Crystal & Space group & System & measured & Theory & Result \\
\hline
BiSbSe$_2$Te & P3m1 & on the lattice of InSbSe2Te & unstrained BiSbSe2Te (alloy, R-3m): band gap = 0.26 eV (5 K, onset of infrared transmittance) & evGW0@r2SCAN & theoretical electronic band gap 0.72 eV \\
V2GaC & R-3m & - & - & vdW-DF3-opt1 & mean atomic volume 11.8 Å3/atom \\
Rb$_2$AgBr$_7$ & I4/mmm & - & - & PET-OMat-S (machine-learned potential) & mean atomic volume 38.3 Å3/atom \\
NbVPd$_{10}$ & C2/m & - & - & DFT (r2SCAN) & average of the 12 shortest interatomic distances from the Nb site 2.749 angstrom \\
Rb$_2$AgF$_5$ & P4/mmm & -0.5% uniaxial strain along [100] & - & DFT (LDA) & mean atomic volume 16.9 Å3/atom \\
InCuTiCl$_6$ & P312 & +0.75% biaxial strain in the (0001) plane & - & hybrid DFT (HSE06) & mean atomic volume 27.6 Å3/atom \\
rutile-type ruthenium(IV) oxide & - & - & a = 4.492, c = 3.107 Å (rutile, Guinier X-ray diffraction), density = 6.97 g/cm³ (rutile) & DFT (r2SCAN) & lattice constant a 4.483 angstrom; c lattice constant 3.112 angstrom; density 7.064 g/cm³; mean distance to the closest neighbouring atom 1.936 angstrom; shortest Ru–neighbor distance in the first coordination shell 1.936 angstrom; largest Ru–ligand distance in the first coordination shell 1.986 angstrom \\
ordered In$_{0.2}$Al$_{0.8}$P$_{0.8}$As$_{0.2}$ & I-4 & - & - & PBEsol+D3(BJ) & mean atomic volume 21.3 Å3/atom \\
CrFe$_6$Ge$_6$ & P6/mmm & - & - & DFT (r2SCAN) & density 7.764 g/cm³; mean distance to the closest neighbouring atom 2.518 angstrom; lattice constant a 5.017 angstrom; c lattice constant 8.073 angstrom; average of the 20 shortest interatomic distances from the Cr site 3.069 angstrom \\
Hf$_2$Zr$_2$RuRh$_3$ & Cm & - & - & hybrid DFT (HSE06) & theoretical electronic band gap 0.00 eV \\
Pd$_7$Cu & I4/mmm & on the lattice of Ag7Cu & - & DFT (r2SCAN) & bulk modulus B 80 GPa \\
tetragonal Na2UF8 & I4/mmm, no. 139 & - & - & hybrid DFT (HSE06) & mean atomic volume 15.0 Å3/atom \\
BaCa2AlO4F & I4/mcm & - & - & SevenNet-0 (machine-learned potential) & wavenumber of the lowest-lying optical phonon at the Brillouin zone centre (negative if imaginary) 84.15 1/cm \\
Y4SeS2 & R-3m & - & - & DFT (PBEsol) & ΔH$_f$ -1.77 eV atom⁻¹ \\
HfPd$_2$CoSi$_4$ & Pm & - & - & DFT (r2SCAN) & ΔH$_f$ -0.43 eV atom⁻¹ \\
InSnCrF$_6$ & P3 & - & - & DFT (LDA) & net spin moment 0.33 μB/atom \\
Ni7PtSn8 & P-3m1 & -1.5% uniaxial strain along [1-100] & - & SOGGA & D(E) averaged from about 0.4 eV below to about 0.4 eV above E$_F$ 0.467 states/eV per atom \\
CaRh$_2$S$_6$ & P-31m & - & - & r2SCAN+SOC & mean atomic volume 19.3 Å3/atom \\
Ba$_2$CoAgN$_2$ & Pmmm & - & - & PET-OMat-S (machine-learned potential) & Debye temperature Θ$_D$ from the average sound velocity 266.6 K \\
TaSn$_3$S$_2$Se$_6$ & P3m1 & at 4.5 GPa & - & r2SCAN+D3(BJ) & mean atomic volume 22.1 Å3/atom \\
B2NAs & Cm & - & - & DFT (r2SCAN) & average of the 4 shortest interatomic distances from the N site 1.732 angstrom \\
Mg$_2$BeCd$_2$HgS$_6$ & Pm & - & - & SCAN & ΔH$_f$ -1.01 eV atom⁻¹ \\
Pb$_2$MgSeTe$_2$ & I4/mmm & - & - & hybrid DFT (HSE06) & electron effective mass 0.20 mₑ \\
Co$_4$AsP$_3$Se$_4$ & Cm & on the lattice of Co4AsP3S4 & - & DFT (PBEsol) & D(E) averaged from about 0.4 eV below to about 0.4 eV above E$_F$ 0.141 states/eV per atom \\